| Compound | Symmetry | System | Theory | Calculated band gap [eV] | lab value |
|---|---|---|---|---|---|
| TiBa₃O₅ | #215 | - | MS2 | 2.50 | - |
| Cs2ScI5 | P4/mmm | - | DFT-HSE06 | 3.07 | - |
| Zn4Si3GeO12 | P-1 | - | DSH | 6.47 | - |
| Ni₂PtMn | #123 | at 2.5 GPa | BEEF-vdW | 0.00 | - |
| ordered Cd₀.₆Zn₀.₄S₀.₂Te₀.₈ | #8 | at 2 GPa | DFT-HSE06 | 1.71 | - |
| Sn₄Rh₅CoY₄ | #6 | - | DFT-r2SCAN | 0.00 | - |
| Sr2BaBN3 | P4/mmm | - | DFT-HSE06 | 0.87 | - |
| Co₃MnLa₂P₄ | #115 | - | DFT-HSE06 | 0.00 | - |
| H₅NCl₂ | #44 | +5.4% shear strain between [010] and [001] | r²SCAN+D3(BJ) | 6.16 | - |
| AuYOS | #67 | on the lattice of LaAuOS | DFT-HSE06 | 1.27 | - |
| Cu₂Al₂Rh | #83 | -1.5% biaxial strain in the (001) plane | DFT-PBEsol | 0.00 | - |
| Au₂Cr | #139 | -1.2% uniaxial strain along [001] | r²SCAN+rVV10 | 0.00 | - |
| antimony pentachloride (SbCl₅) | #194 | - | HSE06+D3 | 3.17 | - |
| Sr2AuSbO6 | C2/m | on the lattice of Sr2AuBiO6 | HSEsol | 3.20 | - |
| 2H-tungsten ditelluride | - | - | DFT-HSE06 | 1.26 | WTe2 (1T' monolayer, Pmn21): band gap 0.06 eV (monolayer, film, ARPES) |
| ordered BaGeAs₀.₅P₁.₅ | #5 | +1.6% uniaxial strain along [001] | DFT-PBEsol | 0.21 | - |
| AlGa₄BN₆ | #156 | - | evGW@r²SCAN | 4.15 | - |
| Cu2HfP2 | P-3m1 | -1.5% biaxial strain in the (0001) plane, other dimensions held | DFT-PBEsol | 0.00 | - |
| Rh₃V | #221 | +1.6% biaxial strain in the (001) plane | DFT-PBEsol | 0.00 | - |
| AuCu₃S₂ | #155 | +4.5% uniaxial strain along [0001], other dimensions held | DFT-HSE06 | 1.86 | - |
| V2WSi6 | C222 | +1% uniaxial strain along [001] | DFT-HSE06 | 0.00 | - |
| MnAgNaH₆ | #216 | - | PBEsol+DMFT | 1.34 | - |
| CoRu₄Mo₃ | #35 | - | rVV10 | 0.00 | - |
| B2 ruthenium aluminide | #221 | - | HISS | 0.00 | band gap 0 eV (metallic, no gap) |
| AlNiTlF₆ | #149 | +3.6% biaxial strain in the (0001) plane, other dimensions held | PBEsol+DMFT | 5.87 | - |
| AgAlS2 | P3m1 | +0.5% uniaxial strain along [11-20] | B3PW91 | 3.12 | unstrained AgAlS2 (I-42d): band gap 3.13 eV (single crystal, room-temperature gap) |
| LiMgPdSn-type CoFeCrGe | - | +0.8% biaxial strain in the (001) plane | HSE12s | 0.00 | - |
| As8SeS5 | C2/m | - | vdW-DF-C09 | 0.00 | - |
| GeBiSbTe₄ | - | 2D sheet | DFT-r2SCAN | 0.54 | - |
| PdRbCsH₄ | #119 | - | DFT-PBEsol | 2.48 | - |
| Cr₂IrSbO₈ | #65 | - | DFT (LDA) | 0.00 | - |
| Bi₂Na₂O₂SSe | #99 | - | evGW0@r²SCAN | 2.02 | - |